We ran r²SCAN+U+rVV10 on KCu6Cl12 (R-3) and found that its volume is 22.3 Å³/atom.

When PdCuSn2 (P-3m1) is calculated with r2SCAN meta-GGA, the volume is 19.3 Å³/atom.

When Pt₅Ni₇ (C2/m) is calculated with r2SCAN meta-GGA, the volume is 12.9 Å³/atom.

We ran r2SCAN meta-GGA on Ga₂InAg₄ (Cmmm) and found that its volume is 18.7 Å³/atom.

We ran r²SCAN+rVV10 on C22H22CoN4O6 (P-1) and found that its volume is 9.8 Å³/atom.

When Zn₂(BO₃)(OH)·H₂O (P1) is calculated with r²SCAN+rVV10, the volume is 11.1 Å³/atom.

We ran r2SCAN meta-GGA on Ni₃Ca₂Ge₅ (Ibam) and found that its volume is 16.7 Å³/atom.

When NaFrCl₂ (P4/nmm) is calculated with r²SCAN+rVV10, the volume is 32.7 Å³/atom.

When Co₂NiTe₄ (C2/m) is calculated with r2SCAN meta-GGA, the volume is 20.1 Å³/atom.

We ran r²SCAN+rVV10 on CdYKBr₆ (P3̄1c) and found that its volume is 34.2 Å³/atom.

We ran r2SCAN meta-GGA on lutetium tetraboride (LuB₄) (P4/mbm) and found that its volume is 9.8 Å³/atom.

We ran r²SCAN+rVV10 on K2PbBi2 (C2/m) and found that its volume is 37.8 Å³/atom.

When InHo₂Ge₂ (P4/mbm) is calculated with r2SCAN meta-GGA, the volume is 22.3 Å³/atom. Measurements on it find a volume of 21.81 Å³/atom (120 K, diffraction).

When Cs3Mg2PaS6 (C2/m) is calculated with r²SCAN+rVV10, the volume is 26.7 Å³/atom.

We ran r2SCAN meta-GGA on ZrHfSc₂O (P4/mmm) and found that its volume is 18.3 Å³/atom.

When In₄Au₂Nd (Pnma) is calculated with r2SCAN meta-GGA, the volume is 23.1 Å³/atom. When In4Au2Nd (Pnma) is measured, the volume is 22.45 Å³/atom (293 K, diffraction).

When BaLa2Ir (R-3m) is calculated with r2SCAN meta-GGA, the volume is 41.4 Å³/atom.

When IrRh₂Ni₅ (I4/mmm) is calculated with r2SCAN meta-GGA, the volume is 12.1 Å³/atom.

When ScCuLiF₆ (P4₂nm) is calculated with r²SCAN+U, the volume is 11.4 Å³/atom.

When Na₂CeCO₇P (P2₁/m) is calculated with r²SCAN+U, the volume is 14.4 Å³/atom.

We ran r²SCAN+U on Ce2O2IBr (P4mm) and found that its volume is 24.8 Å³/atom.

We ran r²SCAN+rVV10 on RbNbS6 (Cc) and found that its volume is 25.1 Å³/atom.

When Nb₁₀Si₃B₃ (Fmm2) is calculated with r2SCAN meta-GGA, the volume is 14.7 Å³/atom.

We ran r2SCAN meta-GGA on Al₄Ir₃Mn (Pmmm) and found that its volume is 13.5 Å³/atom.